Crystal & Symmetry & System & Theory & Result & experimental value \\
\hline
NbTaLi$_{2}$O$_{6}$ & R3, No. 146 & Hg dopant on a Li site (Hg$_{\mathrm{Li}}$) (site 1 of 2), 1 in every 8 substituted & DFT-PBE & unit cell dimension a 5.292 Å; unit-cell edge length c 13.95 Å; mean distance between the dopant and its 6 nearest neighbours 2.516 Å; relative variation of the volume per atom 3.951 % & - \\
Zn$_{4}$S$_{3}$Se & P3m1, No. 156 & - & DFT-PBE & unit cell dimension a 3.896 Å; unit-cell edge length c 25.49 Å & - \\
Zn$_{2}$MgO$_{3}$ & P3m1, No. 156 & N dopant on an O site (N$_{\mathrm{O}}$) (site 3 of 6), with 5.56% nitrogen & DFT-PBEsol & unit cell dimension a 3.253 Å; unit-cell edge length c 15.55 Å; mean distance between the dopant and its 4 nearest neighbours 1.962 Å; relative variation of the volume per atom 0.098 % & - \\
Zr$_{2}$LaNaO$_{6}$ & Imm2, No. 44 & N dopant on an O site (N$_{\mathrm{O}}$) (site 2 of 3), 1 in every 18 substituted & DFT-r2SCAN & unit cell dimension a 5.776 Å; b 8.177 Å; unit-cell edge length c 5.768 Å; mean distance between the dopant and its 2 nearest neighbours 2.156 Å; relative variation of the volume per atom 0.759 % & - \\
alpha-germanium(II) selenide & - & - & rev-vdW-DF2 & unit cell dimension a 10.98 Å; b 3.885 Å; unit-cell edge length c 4.389 Å; ρ 5.380 g/cm3; mean NN distance 2.589 Å; mean layer spacing 5.490 Å & a = 10.84 Å (orthorhombic layered alpha phase, powder, Pnma setting, X-ray diffraction reference card, on the paper's own axes), density 5.6 g/cm³ (orthorhombic, 298 K) \\
Cu2O & Pn-3m & N substituting for O, 1 in 8 & DFT-PBEsol & unit cell dimension a 4.245 Å; mean distance between the dopant and its 4 nearest neighbours 1.800 Å; relative variation of the volume per atom -0.502 % & - \\
Bi2S3 & C2/m & - & PBE+D3(BJ) & unit cell dimension a 6.953 Å; b 4.013 Å; unit-cell edge length c 9.430 Å; ρ 6.694 g/cm3; mean NN distance 2.778 Å; average distance between S and its 3 nearest neighbours 2.809 Å & Bi2S3 (bismuthinite, Pnma): density 6.81 g/cm³ (mineral, from specific gravity) \\
Al$_{2}$Ga$_{3}$P$_{3}$As$_{2}$ & Cm, No. 8 & - & DFT-r2SCAN & unit cell dimension a 13.00 Å; b 3.921 Å; unit-cell edge length c 9.601 Å & - \\